When a nanosheet of 2H-WSSe [P6₃mc, #186] (4 layers thick) is calculated with vdW-DF-cx, the calculated band gap is 0.00 eV. Measurements on WSSe (P3m1) find an optical gap of 1.9 eV (film, 1 layer, 0 K, photoluminescence). When MgAl₂O₄ spinel is calculated with RPBE, the calculated band gap is 5.13 eV. We ran HSE on α-Ga₂O₃ and found that its calculated band gap is 4.14 eV. Measurements on it find a band gap of 5.1 eV (α, corundum). When the (010) LiGaS₂ surface [Pna2₁, #33] (15.8 Å thick layer) is calculated with PBE0@PBE, the calculated band gap is 4.80 eV. Measurements on bulk LiGaS2 (Pna21) find a band gap of 4.15 eV. We ran GGA-PBEsol on the (100) Ti₄CN surface [Cmmm, #65] (3.5 Å thick layer) and found that its calculated band gap is 0.00 eV. When HfO₂ [P4₂/nmc, #137] is calculated with HSE06@PBE, the calculated band gap is 6.47 eV. In the lab, HfO2 (monoclinic, P21/c) shows a band gap of 5.7 eV. When the (11-20) surface of InBNP [P3m1] (5.1 Å film) is calculated with r²SCAN, the calculated band gap is 0.67 eV. When the (11-20) surface of MgZn3S2Se2 [P3m1] (5.9 Å film) is calculated with HSE06@PBE, the calculated band gap is 3.56 eV.